SnPtS2Se2 (space group P3m1), sheared by +2.25% between the [11-20] and [0001] axes
functional: PBE0@PBE
theoretical VBM–CBM gap: 1.21 eV

NaGaSeTe (space group R3m), lattice fixed to that of InGaSeTe
functional: PBE+D3(BJ)
mean nearest-neighbour (NN) spacing: 2.751 angstrom
average Na-site bond length (4 nearest neighbors): 2.977 angstrom

CsCl-type HfCo
functional: SCAN
remark: not the ground state; doubtful
average DOS within approximately ±0.2 eV of the Fermi level: 0.384 states/eV per atom
spin polarization near EF: 49.92 %
maximum spin magnetic moment on a single atom: 1.400 μB

MgZnSe2 (space group P3m1)
functional: GW (G₀W₀@PBE)
theoretical VBM–CBM gap: 2.88 eV

LiAsF6 (space group R-3), -1% uniaxial deformation along [11-20]
functional: DFT (PBEsol)
static relative permittivity: 5.7

ordered In0.5Ga0.5AlO3 (space group Cm), +1.5% equibiaxial strain in (010)
functional: DFT (PBEsol)
electron effective mass: 0.29 m0

beta-HgS (space group F-43m)
functional: DFT (PBE)
volume: 27.0 A^3/atom
measured: volume = 25.05 Å³/atom (diffraction)

In2GaYN4 (space group Pm), -1% uniaxial deformation along [001]
functional: DFT-LDA
directionally averaged hole effective mass (harmonic mean): 2.027 m0